Simulation summary

crystal, space group, case, theory, remark, result, experiment
rutile SnO2, -, +0.75% [100] uniaxial strain, PBEsol, without LO-TO splitting, top zone-centre optical mode 734 cm⁻¹, "unstrained SnO2 (rutile, P42/mnm): highest zone-centre phonon 779.5 cm⁻¹ (powder, 80 K, Raman spectroscopy)"
B2 ScAl, -, (001) plane strained biaxially by -1.2%, PBE, "doubtful: differences from other cells or methods may come from unequal k-meshes, smearings or other settings; without LO-TO splitting", top zone-centre optical mode 282 cm⁻¹, -
SnTe2, Fd-3m, -3% biaxial strain in the (001) plane, LDA, -, "density of states N(E) averaged over approximately E_F ± 0.4 eV 0.614 states/eV per atom; average in-plane normal stress (+ tensile, − compressive) -1.614 GPa", -
body-centered cubic Au, -, -, MACE-MPA-0 (machine-learned potential), -, volume 18.2 Å^3/atom, Au (Fm-3m): volume 16.96 Å³/atom (diffraction)
SnGeSb4Te8, C2/m, -1.6% biaxial strain in the (100) plane, MACE-MPA-0 (machine-learned potential), -, volume 30.9 Å^3/atom, -
PrYO2F2, R3m, -, SevenNet-0 (machine-learned potential), -, E_f -3.80 eV/atom, -
Zr2HfCN2, P3m1, -, TPSS, -, density of states N(E) averaged over approximately E_F ± 0.2 eV 0.279 states/eV per atom, -
MnCoP, "Pnma, No. 62", "ε_biax = -2.25% in the (001) plane, all other strains zero", PBE, -, "density of states N(E) averaged over approximately E_F ± 0.4 eV 0.511 states/eV per atom; spin polarization around the Fermi energy -15.33 %; largest on-site spin moment 2.589 Bohr magnetons; average in-plane normal stress (+ tensile, − compressive) -11.10 GPa", -
Bi2Se, "P-3m1, No. 164", (10-10) plane strained biaxially by +3%, r²SCAN, -, volume 32.8 Å^3/atom, -
In2CO, "P4/mmm, No. 123", -, PBEsol, doubtful, density of states N(E) averaged over approximately E_F ± 0.2 eV 0.160 states/eV per atom, -
GaSe, -, "sheet, +3% uniaxial strain in its plane, at right angles to a shortest lattice vector", MACE-MPA-0 (machine-learned potential), -, "E_strained − E_unstrained 5.483 meV per atom; σ_2D (uniaxial, tensile positive) 1.833 N/m", -
GeSi2, "Cm, No. 8", -0.75% [001] uniaxial strain, PBE, -, lattice parameter a 14.64 Å; cell length b 3.926 Å; c-axis length 9.307 Å; theoretical density 3.326 g cm⁻³; average distance from each atom to its closest neighbor 2.386 Å; d_min(Si–first shell) 2.362 Å, -
In3Au2AlSb6, C222, -, r²SCAN, -, E_f -0.06 eV/atom, -
Ni2AlO4, "Fd-3m, No. 227", -, LDA, -, theoretical bandgap energy 0.00 eV, -
ordered BiTe0.5Se0.5, "P3m1, No. 156", +0.5% [11-20] uniaxial strain, GFN1-xTB (tight binding), -, volume 28.8 Å^3/atom, -
Si2GeO6, C222, -2% uniaxial strain along [100], PBEsol+D3, -, volume 14.4 Å^3/atom, -
Li2MgIn, "Fm-3m, No. 225", -, PBE, -, theoretical density 3.361 g cm⁻³; average distance from each atom to its closest neighbor 2.906 Å; lattice parameter a 6.712 Å; ⟨d⟩ from the In site to its 8 NNs 2.906 Å, -
LuAgSeTe, "R3m, No. 160", -, PET-OMat-S+D3(BJ) (machine-learned potential), -, G_H 17.45 GPa; Young's modulus E in the Hill approximation 47.67 GPa; elastic tensor component C11 99.16 GPa; elastic tensor component C12 41.12 GPa; elastic tensor component C13 46.42 GPa; elastic tensor component C33 72.36 GPa, -
Zr2CrSi6, "C222, No. 21", -, PET-OMat-S (machine-learned potential), -, G_H 84.91 GPa; Young's modulus E in the Hill approximation 209.4 GPa; isotropic Poisson ratio (VRH) 0.233; longitudinal wave velocity of the polycrystalline aggregate 7.038 km s⁻¹; S-wave velocity of the polycrystalline material 4.151 km s⁻¹; θ_D^el 554.2 K, -
Ag2PtGa, "F-43m, No. 216", -, vdW-DF-cx, -, theoretical bandgap energy 0.00 eV, -
ordered Hf0.2Zr0.8N, "C2/m, No. 12", -, MACE-MPA-0 (machine-learned potential), -, min. optical phonon freq. at Γ (imag. as negative) 99.86 cm⁻¹, -
KLuF4, R-3m, -, r²SCAN, -, theoretical minimum direct band gap 7.008 eV, -
ordered Hf0.5Zr0.5Si, "Pmc21, No. 26", +2.4% shear deformation between [001] and [010], r²SCAN, -, theoretical bandgap energy 0.00 eV, -
Al2SbBr, "Cm, No. 8", cell parameters taken from Ga2SbBr, HSE06@PBE, -, theoretical bandgap energy 0.67 eV, -